First-principles data

hafnium ditelluride (P3̄m1), 2D sheet, 3 ML by r2SCAN -> density of states within about 0.2 eV of the Fermi level 0.215 states/eV per atom
Sn₂TiSe₆ (C2/m), 2D sheet, 1-layer by LDA -> density of states within about 0.2 eV of the Fermi level 0.279 states/eV per atom
fcc nickel by PBE -> density of states within about 0.2 eV of the Fermi level 1.593 states/eV per atom, mean Fermi velocity 2.932 10⁵ m/s, spin polarisation near the Fermi level -78.63 %, largest spin moment on one atom 0.658 μB [experiment: ordered moment 0.62 μB (for Ni, neutron scattering)]
MoW₂(101̄0) surface (P3̄m1), 11.5 Å thick film by LDA -> density of states within about 0.2 eV of the Fermi level 0.664 states/eV per atom
Ru₃Re(0001) surface (P6₃/mmc), 4.3 Å thick film by PBE -> density of states within about 0.2 eV of the Fermi level 1.256 states/eV per atom
AlGaNAs (R3m) by PBEsol -> density of states within about 0.2 eV of the Fermi level 0.158 states/eV per atom, mean Fermi velocity 4.902 10⁵ m/s
NiCoGeSi(010) surface (Pmc2₁), 5.9 Å thick film by PBE -> density of states within about 0.2 eV of the Fermi level 0.525 states/eV per atom
CoFe₃, (010) surface slab, thickness ≈ 8 Å, indexed as {110} in the underlying cubic cell by rVV10 -> density of states within about 0.2 eV of the Fermi level 0.961 states/eV per atom, spin polarisation near the Fermi level -41.43 %, largest spin moment on one atom 2.704 μB
TaWMo2 (Fm-3m), (110) surface, 9.0 Å film by PBEsol (remark: doubtful) -> density of states within about 0.2 eV of the Fermi level 0.691 states/eV per atom
distrontium cuprate(100) surface (Immm), 5.3 Å thick film by PBE -> density of states within about 0.2 eV of the Fermi level 0.385 states/eV per atom
4H-silver(0001) surface, 4.7 Å thick film by r2SCAN -> density of states within about 0.2 eV of the Fermi level 0.282 states/eV per atom
niobium diselenide (P6₃/mmc) by optB88-vdW -> density of states within about 0.2 eV of the Fermi level 0.949 states/eV per atom
SnCSi6 (R3m), (11-20) surface, 11.3 Å film by PBE -> density of states within about 0.2 eV of the Fermi level 0.277 states/eV per atom
rock-salt zirconium carbide(001) surface, 9.4 Å thick film by LDA -> density of states within about 0.2 eV of the Fermi level 0.156 states/eV per atom
CuIrBeLi (F4̄3m) by PBE (remark: doubtful) -> density of states within about 0.2 eV of the Fermi level 0.223 states/eV per atom
L11 CoPt(112̄0) surface, 8.1 Å thick film by PBEsol -> density of states within about 0.2 eV of the Fermi level 1.310 states/eV per atom, spin polarisation near the Fermi level -70.95 %, largest spin moment on one atom 2.078 μB
ZrSnSe4 (C2/m) by r2SCAN+rVV10 -> density of states within about 0.2 eV of the Fermi level 0.181 states/eV per atom
TaSTe(001) surface (I4̄m2), 15.7 Å thick film by vdW-DF2 -> density of states within about 0.2 eV of the Fermi level 0.516 states/eV per atom
L12 Pd₃Au(111) surface, 9.1 Å thick film by PBE -> density of states within about 0.2 eV of the Fermi level 1.479 states/eV per atom
rock-salt titanium nitride(001) surface (Fm3̄m), 6.3 Å thick film by PBE -> density of states within about 0.2 eV of the Fermi level 0.388 states/eV per atom
WTiC₂(112̄0) surface (R3̄m), 7.6 Å thick film by r2SCAN+rVV10 -> density of states within about 0.2 eV of the Fermi level 0.460 states/eV per atom
bismuth, (112̄0) surface slab, ~9 Å thick by PBEsol (remark: doubtful) -> density of states within about 0.2 eV of the Fermi level 0.264 states/eV per atom
WVN2 (P-3m1), (10-10) surface, 9.7 Å film by WC -> density of states within about 0.2 eV of the Fermi level 0.489 states/eV per atom
CoNiSi4 (C2/m), (100) surface, 6.2 Å film by PBE (remark: doubtful) -> density of states within about 0.2 eV of the Fermi level 0.227 states/eV per atom
TlCu₂Se₂(100) surface (I4/mmm), 5.7 Å thick film by BLYP -> density of states within about 0.2 eV of the Fermi level 0.511 states/eV per atom
Fe2Ni (P-3m1), (10-10) surface, 10.5 Å film by PBEsol -> density of states within about 0.2 eV of the Fermi level 1.116 states/eV per atom, spin polarisation near the Fermi level -64.81 %, largest spin moment on one atom 2.853 μB
vanadium dioxide, (100) surface slab, thickness ~9 Å, S replacing the outermost O atoms by AM05 -> density of states within about 0.2 eV of the Fermi level 0.428 states/eV per atom, spin polarisation near the Fermi level 70.57 %, largest spin moment on one atom 1.357 μB
HfTiCN(110) surface (P4/mmm), 4.5 Å thick film by r2SCAN -> density of states within about 0.2 eV of the Fermi level 0.310 states/eV per atom
MoWGeSi₃ (P4mm) by PBE -> density of states within about 0.2 eV of the Fermi level 0.124 states/eV per atom
Si₃C(112̄0) surface (R3m), 4.9 Å thick film by r2SCAN -> density of states within about 0.2 eV of the Fermi level 0.376 states/eV per atom
cupric oxide(101) surface (P4₂/mmc), 10.1 Å thick film by r2SCAN -> density of states within about 0.2 eV of the Fermi level 0.578 states/eV per atom
SnCuAg₂(100) surface (Pmn2₁), 6.9 Å thick film by LDA -> density of states within about 0.2 eV of the Fermi level 0.324 states/eV per atom